Relaxed structures from a DFT study of interstitial Au in GeSe (Pnma)

They can include metastable forms and reference structures, such as a clean host or a free molecule. Learned potentials proposed many of the starting structures, and made any amorphous part.

A periodic cell (AuGe24Se24, charge +3), relaxed in r2SCAN+rVV10 with forces of up to 0.12 eV/Å left:
49
Lattice="0 -3.7969 -9.0978 0 -11.3908 0 -10.9665 0 -4.5489" pbc="T T T"
Se -9.403 -8.475 -11.581
Se -9.529 -12.266 -11.502
Se -9.361 -4.682 -11.526
Ge -6.926 -8.454 -10.867
Ge -6.911 -4.614 -10.899
Ge -7.329 -12.235 -10.552
Ge -1.42 -8.563 -9.496
Ge -1.395 -4.851 -9.457
Ge -1.412 -12.452 -9.418
Se -7.234 -6.539 -9.231
Se -7.331 -10.319 -9.108
Se -3.901 -8.638 -9.086
Se -3.904 -4.828 -9.057
Se -7.334 -2.781 -9.122
Se -3.889 -12.43 -9.013
Ge -9.69 -6.578 -8.568
Ge -9.84 -10.412 -8.421
Ge -9.853 -2.765 -8.406
Ge -4.194 -10.498 -7.359
Ge -4.239 -6.751 -7.386
Ge -4.271 -2.943 -7.375
Se -1.676 -10.528 -6.868
Se -9.355 -8.454 -6.878
Se -1.661 -6.651 -6.875
Se -9.315 -4.699 -6.866
Se -9.26 -12.256 -6.766
Se -1.771 -2.92 -6.744
Ge -6.875 -8.412 -6.356
Ge -6.793 -4.635 -6.287
Ge -6.694 -12.287 -6.216
Ge -0.672 -8.565 -5.514
Ge -1.329 -12.376 -5.118
Ge -1.241 -4.811 -5.146
Se -7.238 -6.546 -4.654
Se -7.186 -10.279 -4.609
Se -3.443 -8.677 -4.553
Se -7.122 -2.784 -4.554
Se -3.797 -12.446 -4.467
Se -3.763 -4.859 -4.466
Ge -9.729 -6.58 -4.178
Ge -9.649 -2.717 -4.196
Ge -9.691 -10.405 -4.087
Au -5.614 -8.556 -3.119
Ge -3.813 -6.798 -2.985
Ge -3.949 -10.62 -2.758
Ge -4.106 -2.958 -2.764
Se -1.575 -10.53 -2.072
Se -1.66 -2.909 -2.113
Se -1.605 -6.739 -2.02

A periodic cell (AuGe24Se24, charge +1), relaxed in r2SCAN+rVV10:
49
Lattice="0 -3.7969 -9.0978 0 -11.3908 0 -10.9665 0 -4.5489" pbc="T T T"
Se -9.352 -12.327 -11.521
Se -9.386 -8.543 -11.495
Se -9.374 -4.7 -11.534
Ge -6.875 -8.377 -11.079
Ge -6.873 -12.365 -11.004
Ge -6.899 -4.678 -10.959
Ge -1.326 -8.549 -9.623
Ge -1.463 -12.28 -9.488
Ge -1.489 -4.8 -9.503
Se -6.94 -10.372 -9.387
Se -7.149 -6.583 -9.294
Se -7.153 -2.814 -9.262
Se -3.936 -12.338 -8.965
Se -3.81 -8.541 -9.046
Se -3.941 -4.83 -8.979
Ge -9.567 -6.634 -8.599
Ge -9.571 -2.807 -8.574
Ge -9.107 -10.411 -8.421
Ge -4.263 -10.417 -7.38
Ge -4.116 -6.725 -7.286
Ge -4.252 -2.91 -7.329
Se -8.987 -12.344 -6.865
Se -8.995 -8.474 -6.893
Se -9.212 -4.729 -6.93
Se -1.79 -10.458 -6.832
Se -1.619 -6.626 -6.79
Se -1.743 -2.897 -6.802
Ge -6.538 -12.343 -6.163
Ge -6.526 -8.424 -6.202
Ge -6.743 -4.696 -6.235
Ge -1.49 -12.357 -5.186
Ge -1.386 -8.596 -5.109
Ge -1.284 -4.747 -5.091
Se -7.084 -10.386 -4.592
Se -3.923 -12.434 -4.537
Se -3.865 -8.548 -4.537
Se -7.091 -6.576 -4.53
Se -3.747 -4.801 -4.479
Se -7.131 -2.846 -4.527
Ge -9.636 -10.411 -4.13
Ge -9.596 -6.636 -4.117
Ge -9.663 -2.845 -4.1
Au -0.503 -10.603 -3.579
Ge -4.638 -10.5 -3.022
Ge -4.12 -6.69 -2.803
Ge -4.124 -2.937 -2.786
Se -1.659 -6.686 -2.174
Se -1.66 -2.838 -2.185
Se -2.223 -10.43 -1.887

A periodic cell (AuGe24Se24, charge -1), relaxed in r2SCAN+rVV10 with forces of up to 0.10 eV/Å left:
49
Lattice="0 -3.7969 -9.0978 0 -11.3908 0 -10.9665 0 -4.5489" pbc="T T T"
Se -9.31 -12.241 -11.46
Se -9.312 -8.462 -11.474
Se -9.371 -4.649 -11.484
Ge -6.779 -12.26 -10.963
Ge -6.764 -8.368 -10.961
Ge -6.878 -4.655 -10.899
Ge -1.417 -12.366 -9.426
Se -6.711 -10.344 -9.305
Se -7.191 -6.549 -9.206
Ge -1.535 -4.932 -9.235
Se -7.132 -2.753 -9.24
Se -3.772 -8.599 -9.078
Se -4.057 -4.943 -9.067
Se -3.93 -12.346 -9.038
Ge -9.207 -10.083 -8.834
Ge -9.582 -2.684 -8.578
Ge -9.638 -6.521 -8.527
Ge -4.329 -2.982 -7.45
Ge -4.328 -10.466 -7.421
Ge -4.137 -6.794 -7.327
Se -9.092 -12.129 -7.038
Se -1.833 -3.031 -7.002
Se -9.165 -8.414 -6.871
Se -1.648 -6.707 -6.895
Se -9.248 -4.6 -6.888
Se -1.797 -10.558 -6.834
Ge -6.656 -12.204 -6.235
Ge -6.708 -8.38 -6.21
Ge -6.776 -4.625 -6.24
Ge -1.333 -4.816 -5.255
Ge -1.468 -12.453 -5.211
Ge -1.282 -8.863 -5.027
Se -7.132 -10.344 -4.571
Se -7.157 -2.741 -4.587
Se -3.927 -12.419 -4.487
Se -3.77 -8.661 -4.477
Se -7.079 -6.496 -4.511
Se -3.763 -4.867 -4.529
Ge -9.65 -10.347 -4.078
Ge -9.592 -6.566 -4.069
Ge -9.641 -2.77 -4.082
Au -0.501 -10.834 -3.551
Ge -4.477 -10.516 -2.877
Ge -4.032 -6.756 -2.803
Ge -4.074 -2.977 -2.801
Se -1.584 -6.765 -2.178
Se -1.622 -2.894 -2.169
Se -2.149 -10.529 -1.707
Ge -1.287 -4.807 -0.555

A periodic cell (AuGe24Se24, net moment 1 μB), relaxed in r2SCAN+rVV10 with forces of up to 0.23 eV/Å left:
49
Lattice="0 -3.7969 -9.0978 0 -11.3908 0 -10.9665 0 -4.5489" pbc="T T T"
Ge -9.934 -14.186 -13.085
Se -9.402 -12.24 -11.493
Se -9.244 -8.443 -11.504
Se -9.36 -4.663 -11.466
Ge -6.922 -4.528 -10.772
Ge -7.015 -12.24 -10.672
Ge -6.813 -8.423 -10.692
Ge -1.38 -12.282 -9.484
Ge -1.412 -8.579 -9.502
Ge -1.393 -4.855 -9.476
Se -3.899 -4.765 -9.096
Se -3.86 -12.381 -9
Se -7.299 -10.278 -8.999
Se -3.902 -8.605 -9.02
Se -7.191 -6.564 -9.025
Se -7.435 -2.728 -9.026
Ge -9.684 -6.526 -8.582
Ge -9.787 -10.327 -8.508
Ge -9.898 -2.808 -8.454
Ge -4.149 -6.679 -7.373
Ge -4.151 -2.917 -7.366
Ge -4.11 -10.501 -7.272
Se -9.464 -12.283 -6.86
Se -1.547 -10.455 -6.895
Se -9.457 -8.376 -6.876
Se -1.609 -6.592 -6.904
Se -9.385 -4.692 -6.812
Se -1.609 -2.92 -6.841
Ge -6.94 -12.29 -6.461
Ge -6.948 -8.342 -6.531
Ge -6.851 -4.628 -6.312
Ge -0.977 -12.397 -5.268
Ge -0.941 -8.504 -5.332
Ge -1.272 -4.775 -5.127
Se -7.549 -10.33 -4.969
Se -3.459 -12.464 -4.621
Se -3.397 -8.55 -4.629
Se -7.102 -6.565 -4.646
Se -7.103 -2.704 -4.644
Se -3.756 -4.804 -4.509
Ge -9.562 -6.534 -4.138
Ge -9.56 -2.757 -4.093
Ge -3.571 -10.521 -3.099
Au -5.956 -10.187 -3.05
Ge -4.059 -6.773 -2.894
Ge -4.101 -2.881 -2.878
Se -1.409 -10.466 -2.056
Se -1.643 -6.651 -2.118
Se -1.677 -2.911 -2.126

A periodic cell (AuGe24Se24, charge +2, net moment 1 μB), relaxed in r2SCAN+rVV10 with forces of up to 0.15 eV/Å left:
49
Lattice="0 -3.7969 -9.0978 0 -11.3908 0 -10.9665 0 -4.5489" pbc="T T T"
Se -9.387 -8.488 -11.557
Se -9.533 -12.297 -11.498
Se -9.341 -4.712 -11.526
Ge -6.892 -4.635 -10.868
Ge -6.915 -8.478 -10.841
Ge -7.331 -12.277 -10.538
Ge -1.381 -12.396 -9.464
Ge -1.393 -8.548 -9.52
Ge -1.391 -4.828 -9.475
Se -7.231 -6.566 -9.206
Se -7.348 -10.343 -9.097
Se -3.881 -8.619 -9.075
Se -7.376 -2.815 -9.092
Se -3.867 -12.402 -9.017
Se -3.893 -4.813 -9.042
Ge -9.702 -6.588 -8.565
Ge -9.863 -10.409 -8.439
Ge -9.91 -2.81 -8.421
Ge -4.19 -6.745 -7.358
Ge -4.221 -2.921 -7.364
Ge -4.163 -10.482 -7.346
Se -1.648 -10.513 -6.863
Se -9.366 -8.468 -6.879
Se -1.641 -6.641 -6.859
Se -9.32 -4.724 -6.853
Se -9.344 -12.292 -6.8
Se -1.725 -2.905 -6.762
Ge -6.882 -8.451 -6.359
Ge -6.796 -12.304 -6.298
Ge -6.797 -4.657 -6.3
Ge -0.75 -8.568 -5.452
Ge -1.308 -12.374 -5.123
Ge -1.276 -4.791 -5.123
Se -7.207 -10.352 -4.666
Se -7.213 -6.573 -4.647
Se -7.115 -2.792 -4.592
Se -3.774 -12.403 -4.505
Se -3.429 -8.609 -4.496
Se -3.761 -4.821 -4.498
Ge -9.703 -6.593 -4.16
Ge -9.629 -2.758 -4.175
Ge -9.694 -10.439 -4.096
Au -5.645 -8.585 -3.105
Ge -3.935 -10.583 -2.774
Ge -3.883 -6.701 -2.847
Ge -4.118 -2.922 -2.832
Se -1.558 -10.505 -2.085
Se -1.549 -6.689 -2.068
Se -1.672 -2.885 -2.133

A periodic cell (AuGe24Se24, charge -1), relaxed in r2SCAN+rVV10 with forces of up to 0.18 eV/Å left:
49
Lattice="0 -3.7969 -9.0978 0 -11.3908 0 -10.9665 0 -4.5489" pbc="T T T"
Se -9.384 -12.209 -11.514
Se -9.238 -8.409 -11.499
Se -9.264 -4.568 -11.538
Ge -6.777 -8.355 -10.775
Ge -6.834 -4.458 -10.762
Ge -7.043 -12.185 -10.654
Ge -1.464 -12.401 -9.64
Ge -1.433 -8.608 -9.618
Ge -1.288 -4.795 -9.525
Se -7.275 -10.246 -9.08
Se -7.231 -6.481 -9.112
Se -3.872 -12.422 -8.971
Se -3.865 -8.606 -8.978
Se -7.401 -2.678 -9.033
Se -3.737 -4.868 -8.858
Ge -9.737 -6.505 -8.588
Ge -9.804 -10.31 -8.54
Ge -9.908 -2.737 -8.468
Ge -4.083 -10.542 -7.288
Ge -4.056 -2.95 -7.244
Ge -4.038 -6.844 -7.076
Se -9.419 -12.217 -6.854
Se -1.558 -10.454 -6.851
Se -9.457 -8.379 -6.895
Se -1.486 -6.712 -6.861
Se -1.517 -2.913 -6.887
Se -9.382 -4.647 -6.846
Ge -6.932 -8.299 -6.515
Ge -6.878 -12.183 -6.422
Ge -6.842 -4.557 -6.353
Ge -1.249 -12.399 -5.205
Ge -1.231 -4.797 -5.185
Ge -1.222 -8.581 -5.148
Se -7.27 -10.239 -4.853
Se -3.706 -12.515 -4.844
Se -3.692 -8.558 -4.699
Se -7.115 -6.5 -4.691
Se -3.689 -4.816 -4.676
Se -7.104 -2.66 -4.653
Ge -9.71 -10.298 -4.118
Ge -9.586 -6.479 -4.122
Ge -9.569 -2.718 -4.091
Ge -4.112 -6.716 -3.053
Au -5.471 -9.696 -2.907
Ge -4.094 -2.826 -2.911
Ge -4.034 -11.585 -2.464
Se -1.707 -10.575 -2.172
Se -1.703 -6.694 -2.237
Se -1.677 -2.879 -2.182

A periodic cell (AuGe24Se24, net moment 1 μB), relaxed in r2SCAN+rVV10:
49
Lattice="0 -3.7969 -9.0978 0 -11.3908 0 -10.9665 0 -4.5489" pbc="T T T"
Ge -9.67 -6.653 -13.089
Se -9.3 -12.316 -11.428
Se -9.326 -8.554 -11.392
Se -9.349 -4.711 -11.439
Ge -6.779 -12.347 -10.941
Ge -6.788 -8.411 -10.945
Ge -6.859 -4.712 -10.873
Ge -1.424 -12.343 -9.422
Ge -1.512 -4.908 -9.398
Se -6.775 -10.394 -9.292
Se -7.164 -6.598 -9.181
Se -7.118 -2.816 -9.207
Se -3.915 -12.385 -8.954
Se -3.766 -8.613 -9.049
Se -3.987 -4.948 -8.978
Ge -9.173 -10.293 -8.661
Ge -9.568 -2.778 -8.573
Ge -9.618 -6.598 -8.533
Ge -4.258 -10.472 -7.364
Ge -4.118 -6.83 -7.274
Ge -4.256 -2.994 -7.349
Se -9.091 -12.257 -6.959
Se -9.14 -8.49 -6.876
Se -9.253 -4.688 -6.881
Se -1.743 -3.024 -6.882
Se -1.758 -10.546 -6.834
Se -1.614 -6.732 -6.8
Ge -6.664 -12.302 -6.195
Ge -6.685 -8.442 -6.197
Ge -6.788 -4.683 -6.208
Ge -1.486 -12.452 -5.211
Ge -1.29 -4.843 -5.136
Ge -1.333 -8.76 -5.043
Se -7.139 -10.402 -4.558
Se -3.932 -12.474 -4.542
Se -3.821 -8.663 -4.502
Se -7.103 -6.572 -4.503
Se -3.752 -4.885 -4.499
Se -7.176 -2.808 -4.539
Ge -9.654 -10.416 -4.032
Ge -9.597 -6.636 -4.018
Au -0.531 -10.854 -3.538
Ge -4.565 -10.563 -2.958
Ge -4.073 -6.774 -2.795
Ge -4.115 -2.994 -2.811
Se -1.613 -6.775 -2.155
Se -1.65 -2.902 -2.191
Se -2.193 -10.504 -1.774
Ge -1.29 -4.805 -0.545

A periodic cell (AuGe24Se24, charge +3), relaxed in HSE06:
49
Lattice="0 -3.7969 -9.0978 0 -11.3908 0 -10.9665 0 -4.5489" pbc="T T T"
Se -9.406 -8.472 -11.58
Se -9.527 -12.266 -11.482
Se -9.361 -4.693 -11.496
Ge -6.922 -8.442 -10.856
Ge -6.909 -4.615 -10.886
Ge -7.311 -12.222 -10.559
Ge -1.415 -8.55 -9.503
Ge -1.392 -4.847 -9.477
Ge -1.394 -12.46 -9.425
Se -7.224 -6.54 -9.212
Se -7.344 -10.302 -9.105
Se -3.881 -8.633 -9.083
Se -3.885 -4.82 -9.064
Se -7.329 -2.767 -9.111
Se -3.85 -12.427 -8.998
Ge -9.666 -6.572 -8.564
Ge -9.82 -10.416 -8.405
Ge -9.826 -2.762 -8.403
Ge -4.174 -10.498 -7.363
Ge -4.22 -6.747 -7.402
Ge -4.246 -2.942 -7.38
Se -1.665 -10.522 -6.878
Se -9.38 -8.451 -6.866
Se -1.654 -6.644 -6.892
Se -9.334 -4.692 -6.854
Se -1.756 -2.922 -6.763
Se -9.269 -12.256 -6.745
Ge -6.912 -8.398 -6.347
Ge -6.831 -4.642 -6.272
Ge -6.727 -12.285 -6.197
Ge -0.681 -8.557 -5.525
Ge -1.255 -4.806 -5.161
Ge -1.329 -12.38 -5.135
Se -7.214 -10.272 -4.606
Se -3.477 -8.705 -4.585
Se -7.29 -6.547 -4.648
Se -3.786 -12.463 -4.473
Se -3.769 -4.864 -4.473
Se -7.154 -2.785 -4.547
Ge -9.764 -6.59 -4.161
Ge -9.669 -2.71 -4.174
Ge -9.697 -10.416 -4.054
Au -5.597 -8.57 -3.153
Ge -3.767 -6.818 -3.041
Ge -3.933 -10.643 -2.767
Ge -4.106 -2.962 -2.751
Se -1.563 -10.531 -2.088
Se -1.656 -2.91 -2.126
Se -1.608 -6.737 -2.019

A periodic cell (AuGe24Se24, charge +2, net moment 1 μB), relaxed in HSE06:
49
Lattice="0 -3.7969 -9.0978 0 -11.3908 0 -10.9665 0 -4.5489" pbc="T T T"
Se -9.393 -8.484 -11.563
Se -9.541 -12.298 -11.489
Se -9.344 -4.711 -11.519
Ge -6.903 -4.639 -10.85
Ge -6.919 -8.474 -10.837
Ge -7.331 -12.263 -10.54
Ge -1.36 -12.397 -9.46
Ge -1.381 -8.543 -9.514
Ge -1.391 -4.833 -9.484
Se -7.233 -6.576 -9.189
Se -7.367 -10.328 -9.084
Se -3.861 -8.624 -9.079
Se -3.881 -4.809 -9.051
Se -7.389 -2.802 -9.083
Se -3.822 -12.403 -9.004
Ge -9.692 -6.579 -8.562
Ge -9.85 -10.413 -8.413
Ge -9.893 -2.819 -8.409
Ge -4.148 -10.484 -7.352
Ge -4.172 -6.745 -7.376
Ge -4.204 -2.923 -7.373
Se -1.644 -10.506 -6.864
Se -9.374 -8.457 -6.876
Se -1.634 -6.633 -6.869
Se -9.351 -12.302 -6.789
Se -9.329 -4.727 -6.844
Se -1.721 -2.906 -6.769
Ge -6.9 -8.444 -6.352
Ge -6.812 -12.303 -6.286
Ge -6.818 -4.665 -6.288
Ge -0.771 -8.559 -5.455
Ge -1.314 -12.375 -5.138
Ge -1.286 -4.788 -5.139
Se -7.241 -10.347 -4.668
Se -7.253 -6.581 -4.649
Se -7.132 -2.793 -4.588
Se -3.769 -12.422 -4.518
Se -3.447 -8.62 -4.511
Se -3.761 -4.813 -4.517
Ge -9.726 -6.597 -4.151
Ge -9.638 -2.751 -4.169
Ge -9.711 -10.442 -4.089
Au -5.627 -8.584 -3.124
Ge -3.838 -6.695 -2.88
Ge -3.914 -10.598 -2.792
Ge -4.111 -2.928 -2.829
Se -1.548 -10.503 -2.083
Se -1.532 -6.686 -2.055
Se -1.667 -2.895 -2.135

A periodic cell (AuGe24Se24, charge +1), relaxed in HSE06:
49
Lattice="0 -3.7969 -9.0978 0 -11.3908 0 -10.9665 0 -4.5489" pbc="T T T"
Se -9.33 -12.321 -11.512
Se -9.373 -8.533 -11.488
Se -9.365 -4.697 -11.513
Ge -6.873 -8.38 -11.058
Ge -6.861 -12.36 -11.002
Ge -6.894 -4.681 -10.953
Ge -1.339 -8.558 -9.635
Ge -1.475 -12.282 -9.5
Ge -1.49 -4.811 -9.517
Se -6.939 -10.372 -9.371
Se -7.157 -6.579 -9.286
Se -7.147 -2.808 -9.265
Se -3.934 -12.341 -8.968
Se -3.806 -8.54 -9.049
Se -3.934 -4.832 -8.983
Ge -9.564 -6.63 -8.587
Ge -9.556 -2.794 -8.56
Ge -9.094 -10.404 -8.397
Ge -4.263 -10.418 -7.388
Ge -4.117 -6.724 -7.294
Ge -4.244 -2.913 -7.339
Se -1.802 -10.46 -6.857
Se -8.988 -8.471 -6.877
Se -9.216 -4.72 -6.92
Se -8.975 -12.334 -6.846
Se -1.62 -6.638 -6.809
Se -1.744 -2.898 -6.815
Ge -6.547 -8.415 -6.166
Ge -6.757 -4.695 -6.225
Ge -6.546 -12.351 -6.144
Ge -1.514 -12.364 -5.221
Ge -1.411 -8.587 -5.144
Ge -1.302 -4.758 -5.104
Se -3.931 -12.444 -4.555
Se -7.082 -10.395 -4.581
Se -3.879 -8.54 -4.556
Se -7.091 -6.561 -4.515
Se -3.754 -4.806 -4.491
Se -7.125 -2.85 -4.515
Ge -9.619 -10.409 -4.106
Ge -9.587 -6.628 -4.099
Ge -9.642 -2.833 -4.08
Au -0.504 -10.617 -3.598
Ge -4.605 -10.501 -3.045
Ge -4.132 -6.691 -2.81
Ge -4.127 -2.94 -2.8
Se -1.676 -6.692 -2.18
Se -1.668 -2.847 -2.192
Se -2.218 -10.439 -1.894

A periodic cell (AuGe24Se24, net moment 1 μB), relaxed in HSE06:
49
Lattice="0 -3.7969 -9.0978 0 -11.3908 0 -10.9665 0 -4.5489" pbc="T T T"
Ge -9.932 -14.193 -13.082
Se -9.407 -12.246 -11.491
Se -9.235 -8.441 -11.489
Se -9.382 -4.666 -11.447
Ge -7.03 -12.249 -10.665
Ge -6.81 -8.427 -10.682
Ge -6.954 -4.538 -10.745
Ge -1.355 -12.281 -9.496
Ge -1.404 -8.577 -9.515
Ge -1.378 -4.858 -9.488
Se -3.873 -4.76 -9.095
Se -3.824 -12.376 -9.013
Se -7.297 -10.285 -8.987
Se -3.883 -8.602 -9.03
Se -7.185 -6.564 -8.999
Se -7.434 -2.73 -9.004
Ge -9.679 -6.519 -8.57
Ge -9.774 -10.335 -8.5
Ge -9.882 -2.812 -8.444
Ge -4.149 -6.675 -7.388
Ge -4.13 -2.904 -7.37
Ge -4.092 -10.501 -7.292
Se -9.467 -12.283 -6.856
Se -1.545 -10.448 -6.906
Se -9.46 -8.375 -6.877
Se -1.62 -6.594 -6.92
Se -1.605 -2.916 -6.859
Se -9.385 -4.686 -6.803
Ge -6.964 -12.293 -6.459
Ge -6.97 -8.349 -6.529
Ge -6.869 -4.624 -6.299
Ge -0.999 -12.387 -5.286
Ge -0.967 -8.49 -5.347
Ge -1.282 -4.77 -5.146
Se -7.556 -10.338 -4.952
Se -7.129 -6.568 -4.658
Se -3.446 -12.445 -4.627
Se -3.385 -8.561 -4.63
Se -7.128 -2.699 -4.639
Se -3.75 -4.807 -4.518
Ge -9.575 -6.535 -4.119
Ge -9.572 -2.759 -4.076
Ge -3.582 -10.519 -3.086
Au -5.967 -10.191 -3.052
Ge -4.044 -6.779 -2.901
Ge -4.078 -2.873 -2.894
Se -1.411 -10.473 -2.068
Se -1.633 -6.651 -2.126
Se -1.666 -2.914 -2.137

A periodic cell (AuGe24Se24, charge -1), relaxed in HSE06:
49
Lattice="0 -3.7969 -9.0978 0 -11.3908 0 -10.9665 0 -4.5489" pbc="T T T"
Se -9.286 -8.47 -11.47
Se -9.347 -4.662 -11.478
Se -9.267 -12.252 -11.445
Ge -6.744 -12.278 -10.951
Ge -6.753 -8.37 -10.947
Ge -6.865 -4.668 -10.887
Ge -1.47 -12.354 -9.424
Se -6.696 -10.345 -9.287
Se -7.198 -6.556 -9.193
Ge -1.557 -4.922 -9.233
Se -7.113 -2.767 -9.23
Se -3.769 -8.589 -9.089
Se -3.962 -12.331 -9.033
Se -4.063 -4.947 -9.049
Ge -9.204 -10.092 -8.862
Ge -9.566 -2.682 -8.589
Ge -9.637 -6.528 -8.521
Ge -4.304 -10.441 -7.422
Ge -4.316 -2.962 -7.448
Ge -4.124 -6.804 -7.32
Se -9.099 -12.12 -7.06
Se -1.83 -3.011 -7.009
Se -9.174 -8.427 -6.873
Se -1.636 -6.693 -6.936
Se -9.244 -4.6 -6.887
Se -1.784 -10.552 -6.845
Ge -6.686 -12.214 -6.231
Ge -6.73 -8.398 -6.205
Ge -6.783 -4.631 -6.226
Ge -1.332 -4.805 -5.281
Ge -1.466 -12.431 -5.215
Ge -1.294 -8.863 -5.034
Se -7.133 -10.349 -4.556
Se -7.17 -2.738 -4.579
Se -3.917 -12.417 -4.502
Se -3.778 -8.666 -4.499
Se -7.089 -6.509 -4.505
Se -3.749 -4.864 -4.546
Ge -9.632 -10.351 -4.06
Ge -9.639 -2.781 -4.071
Ge -9.578 -6.579 -4.048
Au -0.506 -10.845 -3.511
Ge -4.482 -10.512 -2.898
Ge -4.046 -6.756 -2.827
Ge -4.073 -2.97 -2.818
Se -1.609 -6.764 -2.172
Se -1.638 -2.883 -2.167
Se -2.182 -10.514 -1.713
Ge -1.3 -4.802 -0.562

A periodic cell (AuGe24Se24, charge -1), relaxed in HSE06:
49
Lattice="0 -3.7969 -9.0978 0 -11.3908 0 -10.9665 0 -4.5489" pbc="T T T"
Se -9.397 -12.203 -11.505
Se -9.222 -8.407 -11.493
Se -9.271 -4.581 -11.524
Ge -7.067 -12.207 -10.658
Ge -6.779 -8.354 -10.749
Ge -6.843 -4.467 -10.746
Ge -1.46 -12.383 -9.647
Ge -1.447 -8.61 -9.624
Ge -1.28 -4.79 -9.545
Se -7.278 -10.28 -9.082
Se -7.246 -6.496 -9.075
Se -3.846 -12.41 -8.965
Se -3.858 -8.591 -8.966
Se -7.415 -2.686 -9.015
Se -3.71 -4.842 -8.87
Ge -9.73 -6.524 -8.576
Ge -9.782 -10.341 -8.529
Ge -9.892 -2.773 -8.448
Ge -4.052 -10.525 -7.278
Ge -4.002 -2.935 -7.24
Ge -4.013 -6.801 -7.093
Se -1.547 -10.453 -6.858
Se -9.438 -8.398 -6.896
Se -1.487 -6.718 -6.858
Se -1.49 -2.898 -6.895
Se -9.417 -12.235 -6.845
Se -9.384 -4.667 -6.829
Ge -6.936 -8.316 -6.498
Ge -6.89 -12.199 -6.403
Ge -6.855 -4.575 -6.351
Ge -1.262 -12.38 -5.21
Ge -1.254 -4.782 -5.194
Ge -1.251 -8.576 -5.148
Se -3.712 -12.512 -4.858
Se -7.311 -10.252 -4.84
Se -3.723 -8.54 -4.752
Se -7.127 -6.514 -4.69
Se -3.702 -4.796 -4.723
Se -7.115 -2.679 -4.654
Ge -9.745 -10.311 -4.095
Ge -9.583 -6.473 -4.108
Ge -9.569 -2.72 -4.08
Ge -4.13 -6.704 -3.098
Au -5.469 -9.675 -2.952
Ge -4.088 -2.805 -2.912
Ge -3.98 -11.545 -2.475
Se -1.735 -6.69 -2.252
Se -1.682 -10.57 -2.173
Se -1.676 -2.884 -2.184

A periodic cell (AuGe24Se24, charge +3), relaxed in DD-RSH-CAM:
49
Lattice="0 -3.7969 -9.0978 0 -11.3908 0 -10.9665 0 -4.5489" pbc="T T T"
Se -9.399 -8.47 -11.579
Se -9.539 -12.27 -11.482
Se -9.362 -4.696 -11.499
Ge -6.907 -8.441 -10.857
Ge -6.903 -4.608 -10.888
Ge -7.321 -12.222 -10.548
Ge -1.402 -8.554 -9.498
Ge -1.384 -4.851 -9.469
Ge -1.384 -12.453 -9.421
Se -7.228 -6.536 -9.213
Se -7.354 -10.296 -9.094
Se -3.88 -8.636 -9.089
Se -3.888 -4.824 -9.069
Se -7.343 -2.772 -9.103
Se -3.851 -12.427 -9.008
Ge -9.682 -6.574 -8.562
Ge -9.843 -10.411 -8.399
Ge -9.854 -2.771 -8.399
Ge -4.188 -10.499 -7.364
Ge -4.233 -6.752 -7.4
Ge -4.262 -2.942 -7.386
Se -1.669 -10.519 -6.88
Se -9.38 -8.447 -6.858
Se -1.655 -6.643 -6.893
Se -9.334 -4.697 -6.848
Se -1.76 -2.92 -6.772
Se -9.276 -12.262 -6.749
Ge -6.9 -8.407 -6.352
Ge -6.814 -4.645 -6.271
Ge -6.716 -12.288 -6.206
Ge -0.672 -8.556 -5.516
Ge -1.234 -4.801 -5.168
Ge -1.315 -12.38 -5.139
Se -7.23 -10.289 -4.621
Se -3.443 -8.689 -4.566
Se -7.288 -6.553 -4.65
Se -3.783 -12.461 -4.481
Se -3.75 -4.857 -4.481
Se -7.147 -2.784 -4.547
Ge -9.771 -6.587 -4.162
Ge -9.673 -2.713 -4.18
Ge -9.714 -10.422 -4.063
Au -5.608 -8.568 -3.152
Ge -3.77 -6.797 -3.014
Ge -3.931 -10.638 -2.773
Ge -4.111 -2.965 -2.763
Se -1.558 -10.533 -2.084
Se -1.656 -2.912 -2.124
Se -1.583 -6.734 -2.022

A periodic cell (AuGe24Se24, charge +2, net moment 1 μB), relaxed in DD-RSH-CAM:
49
Lattice="0 -3.7969 -9.0978 0 -11.3908 0 -10.9665 0 -4.5489" pbc="T T T"
Se -9.387 -8.484 -11.553
Se -9.552 -12.297 -11.474
Se -9.347 -4.721 -11.504
Ge -6.893 -4.629 -10.854
Ge -6.905 -8.472 -10.83
Ge -7.333 -12.266 -10.531
Ge -1.349 -12.393 -9.467
Ge -1.37 -8.544 -9.519
Ge -1.378 -4.834 -9.486
Se -7.236 -6.563 -9.19
Se -7.381 -10.327 -9.075
Se -3.856 -8.626 -9.079
Se -3.878 -4.809 -9.057
Se -7.394 -2.808 -9.07
Se -3.822 -12.402 -9.008
Ge -9.701 -6.585 -8.559
Ge -9.871 -10.411 -8.414
Ge -9.904 -2.817 -8.409
Ge -4.186 -6.745 -7.377
Ge -4.21 -2.923 -7.373
Ge -4.157 -10.486 -7.349
Se -1.643 -10.504 -6.876
Se -9.385 -8.463 -6.863
Se -1.636 -6.631 -6.883
Se -9.354 -12.299 -6.782
Se -9.332 -4.726 -6.837
Se -1.715 -2.906 -6.786
Ge -6.902 -8.444 -6.359
Ge -6.804 -12.304 -6.288
Ge -6.811 -4.669 -6.285
Ge -0.763 -8.556 -5.455
Ge -1.295 -12.376 -5.147
Ge -1.269 -4.783 -5.148
Se -7.259 -10.352 -4.678
Se -7.267 -6.582 -4.65
Se -7.135 -2.794 -4.586
Se -3.758 -12.417 -4.517
Se -3.421 -8.612 -4.506
Se -3.749 -4.825 -4.518
Ge -9.649 -2.755 -4.164
Ge -9.727 -10.449 -4.075
Ge -9.747 -6.596 -4.143
Au -5.638 -8.583 -3.131
Ge -3.834 -6.694 -2.868
Ge -3.91 -10.592 -2.791
Ge -4.119 -2.934 -2.834
Se -1.535 -10.508 -2.093
Se -1.513 -6.683 -2.077
Se -1.667 -2.893 -2.143
